DFT results

| Crystal | Symmetry | Case | Functional | Remark | Result | observed |
|---|---|---|---|---|---|---|
| CrSBr | Pmmn | freestanding sheet, number of layers: 2 | SCAN | - | conduction band minimum below the vacuum level 5.18 eV | - |
| Sn2S2SeTe | P3m1 | point defect I_Te, (0001) biaxial strain ε∥ = +1% (ordered-cell indexing), 1 of 4 sublattice sites | PET-OMat-S (machine-learned potential) | doubtful: it includes the strain energy of another functional's geometry | substitutional energy -0.67 eV | - |
| C15 MgZn2 | Fd-3m | neutral Mg vacancy, 24-atom cell, Mg-rich | DFT-PBE | doubtful | ΔEf 0.95 eV | - |
| TeO2 | P212121 | (010) surface plane, 4.9 Å slab | HSE06@PBE | - | valence band maximum below the vacuum level 6.72 eV | - |
| NbP | I41md | (110) surface plane, 8.2 Å slab | DFT (LDA) | doubtful: it includes the strain energy of another functional's geometry | specific surface energy 2.64 J m-2 | - |
| Hf2ZrTiS8 | - | freestanding sheet | DFT-PBEsol | - | a 3.556 Å; b 12.29 Å; thickness between the outermost atoms 2.966 Å | - |
| TiClF | P63/mmc | (11-20) surface plane, 6.1 Å slab | DFT (LDA) | - | work function 4.17 eV | - |
| monoclinic ZrO2 | - | (010) surface plane, 5.2 Å slab | DFT-PBE | - | specific surface energy 2.15 J m-2 | ZrO2 (monoclinic, P21/c): mean surface energy 2.9 J/m² (surface enthalpy, hydrated surface, averaged over facets, calorimetry on nanoparticles) |
| Sc2TaNbO8 | P1 | - | DFT-HSE06 | - | computed band gap 4.20 eV | - |
| TiVSi4 | Amm2 | (010) surface plane, 6.9 Å slab | DFT (LDA) | - | work function 4.73 eV | - |
| Si4CGe3 | R3m | point defect In_Si (next to 4 Ge), 6.25% In substitution | DFT-r2SCAN | - | a 3.761 Å; c lattice constant 37.36 Å; ⟨dNN⟩ (dopant site, 4-fold coordination) 2.514 Å; relative variation of the volume per atom 1.910 % | - |
| Pd6Ge2Si | P-6 | Ga substituting for Ge (3-fold site), 16.7% Ga | DFT-PBEsol | - | a 6.596 Å; c lattice constant 3.469 Å; ⟨dNN⟩ (dopant site, 3-fold coordination) 2.457 Å; relative variation of the volume per atom 0.008 % | - |
| Ta2WMoS8 | Pmm2 | neutral S vacancy (next to 2 Mo and 1 Ta), 24-atom cell | PBE+D3(BJ) | - | average outward displacement of the defect's nearest neighbors -0.013 Å; maximum atomic displacement in the host lattice 0.048 Å | - |
| Rb5CuSe3 | P31m | point defect Sb_Se, on 1 of 9 sublattice sites | PBE+D3(BJ) | doubtful: it includes the strain energy of another functional's geometry | substitutional energy 2.57 eV | - |
| CaYAgGe | C2/m | (100) surface plane, 16.6 Å slab | DFT-PBE | - | specific surface energy 0.62 J m-2 | - |
| InAlN2 | Pna21 | (010) surface plane, 10.0 Å slab | DFT-PBEsol | - | specific surface energy 1.88 J m-2 | - |
| Nb6AlGa | Pm-3 | point defect Al_Nb⁰, supercell size: 32 atoms, reference: pure elements | DFT-r2SCAN | - | ΔEf -0.55 eV | - |
| fluorite-type PtAl2 | Fm-3m | (110) surface plane, 10.4 Å slab | optB86b-vdW | - | work function 4.68 eV | - |
| Heusler Ru2FeSi | - | point defect Pd_Ru, on 1 of 16 sublattice sites | DFT-PBE | - | a 5.917 Å; ⟨dNN⟩ (dopant site, 8-fold coordination) 2.606 Å; relative variation of the volume per atom 0.675 % | - |
| RuNi | - | (110) film, about 9 Å thick ({100} on the underlying cubic axes) | DFT-PBEsol | - | near-Fermi-level density of states (DOS, window half-width ≈ 0.2 eV) 1.615 states/eV per atom | - |
| rock-salt PbTe | Fm-3m | (001) surface, 16.1 Å film | optB88-vdW | - | specific surface energy 0.35 J m-2 | - |
| GaPO4 | I-4 | (100) surface plane, 9.9 Å slab | DFT-PBE | - | computed minimum direct band gap 3.289 eV | bulk GaPO4 (P3121): band gap 7.1 eV |
| Sc2GaN3 | P-3m1 | (10-10) surface plane, 5.5 Å slab | revTPSS | - | computed minimum direct band gap 2.227 eV | - |
| RuSeTe | Pmn21 | (100) surface plane, 9.8 Å slab | DFT-HSE06 | doubtful: the step to a band edge, which was taken from another method's bands, may not hold here | computed band gap 0.75 eV | - |